DFT results

## C6Cl6 in P21/c, +1% biaxial strain in the (100) plane
LDA results
remark: doubtful
electron effective mass: 4.63 m₀

## ordered Hg₀.₂₅Zn₀.₇₅S in P4̄3m, chemically ordered, P4̄2m
Stillinger-Weber (force field) results
total-energy difference E − E(ordered P4̄3m): 0.003 meV/atom

## Nb4AlC2 in R-3m
HSEsol results
mean density of states in a window of roughly ±0.2 eV centred on E_F: 0.399 states/eV per atom

## HfZr2GeS8 in C222
GGA-PBEsol results
electron effective mass: 0.45 m₀

## silicon dioxide in Ia3̄d
DD-PBE0 results
theoretical minimum direct band gap: 10.63 eV
experimental value: SiO2 (P42/mnm): optical gap 8.75 eV (single crystal, 290 K, optical absorption threshold)

## potassium indium bromide (K₃In₂Br₅) in I4/mmm, biaxially strained by -2.4% in the (100) plane
GW (G0W0@r2SCAN) results
theoretical minimum direct band gap: 2.918 eV

## sodium technetium fluoride (Na₂TcF₆) in P3̄m1
r2SCAN+rVV10 results
remark: doubtful: the average over energy may be far from the value at the Fermi level itself, and can even change the other way
mean density of states in a window of roughly ±0.2 eV centred on E_F: 1.597 states/eV per atom

## Ga₂AlB₂As₅ in R3m, ordering with R3m symmetry, 40% of pairs unlike
r²SCAN results
theoretical bandgap: 0.4 eV

## manganese niobium sulfide (Mn₂NbS₄) in C2/m, same cell size and shape as Mn₂VS₄
r²SCAN results
theoretical bandgap: 0.0 eV

## ordered Zr₀.₅Ti₀.₅GeSe in P4mm
PET-MAD-S 1.6 (machine-learned potential) results
E_form: -1.0 eV/atom

## La₆BiSbO₆ in Cm
HSE06 results
theoretical minimum direct band gap: 1.320 eV

## intermetallic Ca₂Hg₃Cu₂ in C2/m
PET-OMat-S (machine-learned potential) results
compression modulus: 49 GPa

## intermetallic Co₄Pd₃Ru in Immm
GGA-PBEsol results
remark: doubtful: the average over energy may be far from the value at the Fermi level itself, and can even change the other way
mean density of states in a window of roughly ±0.2 eV centred on E_F: 1.239 states/eV per atom

## rock-salt dipotassium disulfide
PET-OMat-S (machine-learned potential) results
ΔE (vs. P6̄2m phase): 588.0 meV/atom

## intermetallic Mo₃Pt₄Co in Cmm2, same cell size and shape as Mo₃Ru₄Co
r²SCAN results
mean density of states in a window of roughly ±0.2 eV centred on E_F: 0.839 states/eV per atom
G_VRH: 120.4 GPa
polycrystalline Young's modulus (Hill): 324.5 GPa
Hill-averaged Poisson ratio: 0.347
longitudinal sound velocity v_l (polycrystalline): 5.545 km/s
polycrystalline transverse sound velocity: 2.681 km/s

## iron palladium in R3̄m
LDA results
orbital magnetic moment of the most magnetic element: 0.097 Bohr magnetons